Calculated properties

compound	symmetry	system	experiment	theory	remark	result
TiN	Fm-3m	on the lattice of VN	unstrained TiN (Fm-3m): bulk modulus = 277 GPa	PBEsol	-	bulk modulus K 443 GPa
Ta8C5	R-3m	-	-	MACE-MPA-0 (machine-learned potential)	without LO-TO splitting	highest-frequency Γ mode without LO–TO splitting 677 cm^-1
rutile tin dioxide	-	+2% equibiaxial strain in (001)	unstrained SnO2 (rutile, P42/mnm): band gap = 3.7 eV (0 K)	PBEsol	-	theoretical Eg 0.17 eV
Ta2O5 (tantalum pentoxide)	No. 25	-	Ta2O5 (Pmmm): volume = 12.73 Å³/atom (diffraction)	LDA	-	cell volume per atom 12.0 Å³/atom